{"formula": "L12 Pt3Sn", "sg": "Pm-3m", "case": "-1% biaxial strain in the (001) plane", "xc": "PET-OMat-S (machine-learned potential)", "remark": "without LO-TO splitting", "maximum zone-center phonon frequency (no LO-TO splitting) [cm^-1]": 172}
{"formula": "BaSrAsSbO6", "sg": "Cm, monoclinic", "xc": "DFT (r2SCAN)", "formation energy per atom [eV/atom]": -2.12}
{"formula": "Cu2CdSnTe4 (copper cadmium tin telluride)", "sg": "I-42m, tetragonal", "case": "[001] axis strained by +1.6%, remaining dimensions unchanged", "xc": "MACE-MPA-0 (machine-learned potential)", "remark": "without LO-TO splitting", "maximum zone-center phonon frequency (no LO-TO splitting) [cm^-1]": 168, "experimental value": "unstrained Cu2CdSnTe4 (I-42m): highest zone-centre phonon 196 cm⁻¹ (powder, Raman)"}
{"formula": "ZrSnO4 (zirconium tin oxide)", "sg": "Cmmm, orthorhombic", "case": "at p = 8 GPa", "xc": "HISS", "calculated lowest direct band-gap energy E_dir [eV]": 5.264}
{"formula": "Li2HfWO6 (lithium hafnium tungsten oxide)", "sg": "R-3, rhombohedral", "xc": "PET-OMAD-S (machine-learned potential)", "remark": "without LO-TO splitting", "maximum zone-center phonon frequency (no LO-TO splitting) [cm^-1]": 881}
{"formula": "vanadium(IV) telluride (VTe2)", "sg": "P-6m2, hexagonal", "case": "(0001) plane strained biaxially by +2%, remaining dimensions unchanged", "xc": "SOGGA", "maximum local spin moment [Bohr magnetons]": 0.985}
{"formula": "Ba-Sc-Al compound BaScAl", "sg": "I4/mmm, tetragonal", "xc": "DFT (r2SCAN)", "lowest optical phonon frequency at Γ (imaginary shown as negative) [cm^-1]": 71.59}
{"formula": "LiIrS2 (lithium iridium sulfide)", "sg": "P-3m1, trigonal", "xc": "TPSS", "calculated lowest direct band-gap energy E_dir [eV]": 1.411}
{"formula": "Mg-Y-Au-Cd compound MgYAu2Cd2", "sg": "P-3m1, trigonal", "xc": "DFT-LDA", "calculated bandgap energy [eV]": 0.00}
{"formula": "Zn2PBr", "sg": "I-42d, tetragonal", "xc": "optPBE-vdW", "formation energy per atom [eV/atom]": -0.60}
{"formula": "Ce2TeH4", "sg": "R-3m, rhombohedral", "xc": "DFT-LDA", "DOS within ~0.2 eV of EF [states/eV per atom]": 2.269, "spin polarization near the Fermi level [%]": 88.91, "maximum local spin moment [Bohr magnetons]": 0.880}
{"formula": "Hg3S2Se", "sg": "Immm, orthorhombic", "case": "in the unit cell of Cd3S2Se", "xc": "WC", "DOS within ~0.2 eV of EF [states/eV per atom]": 0.438}
{"formula": "strontium metavanadate (SrV2O6)", "sg": "C2/m, monoclinic", "case": "(010) in-plane biaxial strain of +0.8%", "xc": "DFT (r2SCAN)", "longest Sr–X distance (X = first-shell neighbor) [Å]": 2.476, "strain perpendicular to the (010) plane [%]": -0.239}
{"formula": "Ca2Pd4SiGeAs2", "sg": "Amm2, orthorhombic", "xc": "HISS", "DOS within ~0.4 eV of EF [states/eV per atom]": 0.316}
{"formula": "manganese germanium nitride (MnGeN2)", "sg": "P63/mmc, hexagonal", "xc": "DFT (r2SCAN)", "average volume per atom [A^3/atom]": 10.7}
{"formula": "ZrSe5 (zirconium selenide)", "sg": "Cmcm, orthorhombic", "case": "[001] axis strained by -2.4%, remaining dimensions unchanged", "xc": "rVV10", "remark": "doubtful", "lowest optical phonon frequency at Γ (imaginary shown as negative) [cm^-1]": -45.44}